HSE06+D3(BJ) predicts that monoclinic C$_{21}$H$_{12}$OS$_{2}$ in P2/c, monoclinic has a volume of 10.5 A^3/atom. In experiments on it, the volume is 10.89 Å³/atom (293 K, diffraction).